First-principles data

We ran Stillinger-Weber (force field) on Cd4SeTe3 (Cm) (-2.4% biaxial strain in the (100) plane) and found that its energy relative to the unstrained cell is 10.57 meV/atom and its mean in-plane stress, positive in tension is -2.225 GPa. Measurements on Nb2O5 (phase not stated) find a density of 4.47 g/cm³ (theoretical (fully dense)). When tetragonal niobia (Nb2O5) (I4/mmm) is calculated with PBEsol, the density is 3.365 g/cm³, the mean distance to the nearest neighbour is 1.904 Å, the lattice constant a is 5.226 Å, the lattice constant c is 9.607 Å and the mean distance from the Nb site to its 5 nearest neighbours is 1.912 Å. We ran RPBE on tetragonal Ca2MnNiO6 (P4/mmm) and found that its density of states within about 0.2 eV of the Fermi level is 0.692 states/eV per atom, its spin polarisation near the Fermi level is 52.32 % and its largest spin moment on one atom is 2.234 μB. We ran LDA on orthorhombic Ta2Nb3C2N3 (Amm2) and found that its volume is 10.7 Å³/atom. When a 2D form of BiSbSe3 is calculated with SCAN (remark: doubtful: it includes the strain energy of another functional's geometry), the formation energy is -0.25 eV/atom. We ran r²SCAN on trigonal VNb2CN2 (P-3m1) and found that its net magnetic moment is 0.30 μB/atom. We ran r²SCAN on tetragonal zirconium germanate (ZrGeO4) (I-4m2) and found that its lowest optical phonon at the zone centre (negative if imaginary) is 163.5 cm⁻¹. We ran PET-MAD-S 1.6 (machine-learned potential) on AlBP2 (P3m1) and found that its elastic constant C44 is 59.74 GPa. We ran PBE on B2 MnAu (Pm-3m) ((111)-plane biaxial strain: +3%, cell clamped out of plane) and found that its mean distance to the nearest neighbour is 2.776 Å, its shortest distance from Mn to its first shell of neighbours is 2.776 Å and its longest distance from Mn to its first shell of neighbours is 2.850 Å. When trigonal Al3As2Sb (P3m1) is calculated with revPBE+D3(BJ), the lowest optical phonon at the zone centre (negative if imaginary) is 51.08 cm⁻¹. When CsCl-type ScRu (uniaxial strain ε = -3.6% along [001]) is calculated with WC, the density of states within about 0.2 eV of the Fermi level is 0.878 states/eV per atom, the mean Fermi velocity is 5.295 10⁵ m/s, the energy relative to the unstrained cell is 14.83 meV/atom and the uniaxial stress, positive in tension is -8.491 GPa. When 4H-germanium (P63/mmc) (ε_biax = -1% in the (0001) plane) is calculated with Tersoff (force field), the lowest optical phonon at the zone centre (negative if imaginary) is 76.71 cm⁻¹. We ran HSE06@PBE on trigonal GeBi3InTe7 (P3m1) (pressurized to 1 GPa) and found that its theoretical band gap is 0.40 eV. We ran PBEsol on tetragonal Li2CrF6 (P42/mnm) and found that its largest spin moment on one atom is 1.914 μB. We ran PBE on PbSnO3 (C2/m) and found that its mean electron effective mass is 0.36 m_e. As measured, Fe (Fm-3m) has a = 3.577 Å (nanostructure). As measured, Fe (Im-3m) has a density of 7.86 g/cm³ (pure). We ran PBEsol on cubic iron (Fe) (Fm-3m) (remark: doubtful) and found that its density is 9.423 g/cm³, its mean distance to the nearest neighbour is 2.405 Å, its lattice constant a is 3.402 Å and its mean distance from the Fe site to its 12 nearest neighbours is 2.405 Å. When hexagonal Ta2Nb3C5 (P-6m2) is calculated with PET-MAD-S 1.6 (machine-learned potential), the formation energy is -0.33 eV/atom. When orthorhombic Al2PAs (Pmn21) is calculated with r²SCAN (remark: doubtful), the mean electron effective mass is 0.32 m_e. Measurements on unstrained ZnS (4H, P63mc) find a band gap of 3.85 eV. We ran HSE06@PBE on 4H-zinc(II) sulfide (P63mc) ((0001)-plane biaxial strain: +1.6%, cell clamped out of plane) and found that its theoretical smallest direct gap is 3.003 eV. We ran PBE on orthorhombic Mn2NiZnAl4 (Pmmm) and found that its formation energy is -0.28 eV/atom. We ran PBE on Ce3HfO8 (P4/mmm) and found that its formation energy is -3.43 eV/atom. We ran LDA on trigonal germanium(IV) nitride (Ge3N4) (P31c) (ε_biax = +0.5% in the (0001) plane) and found that its strain normal to the (0001) plane is -0.321 %. We ran PBEsol on rhombohedral Cs4GaNbCl12 (R-3m) and found that its hole mass (harmonic mean over directions) is 2.869 m_e. We ran PBEsol on orthorhombic Ir7Pt (Cmmm) (ε_biax = +2.4% in the (010) plane) and found that its volume is 14.6 Å³/atom. We ran PBEsol on orthorhombic Sc2HfO5 (Cmc21) (under uniaxial strain of -3.6% in the [100] direction, other dimensions fixed) and found that its mean distance to the nearest neighbour is 2.000 Å, its shortest distance from O to its first shell of neighbours is 1.968 Å and its longest distance from O to its first shell of neighbours is 2.263 Å. In the lab, unstrained Sb2S3 (Pnma) shows a smallest direct gap of 1.72 eV (single crystal, optical absorption). When Sb2S3 (C2/m) (-4.5% uniaxial strain along [100]) is calculated with PBE+D3(BJ), the theoretical smallest direct gap is 0.818 eV. When MoWAl2N4 (P3m1) is calculated with PET-MAD-S 1.6 (machine-learned potential), the formation energy is -0.83 eV/atom. We ran PBEsol on a 2D form of CdSc2Se4 and found that its electron affinity is 4.18 eV. When orthorhombic WMo3S8 (Pmm2) (ε_biax = -0.75% in the (010) plane) is calculated with HSE06@PBE, the theoretical band gap is 1.40 eV. We ran MACE-MPA-0 (machine-learned potential) on cubic CsKO (F-43m) (ε_biax = +0.8% in the (111) plane) and found that its energy relative to the unstrained cell is -0.204 meV/atom and its mean in-plane stress, positive in tension is -0.109 GPa. We ran PBE on rhombohedral Mg3Zn2O5 (R-3m) (pressurized to 2 GPa) and found that its volume is 9.7 Å³/atom. We ran PBE on tetragonal InAlN2 (I-42d) and found that its volume is 13.0 Å³/atom.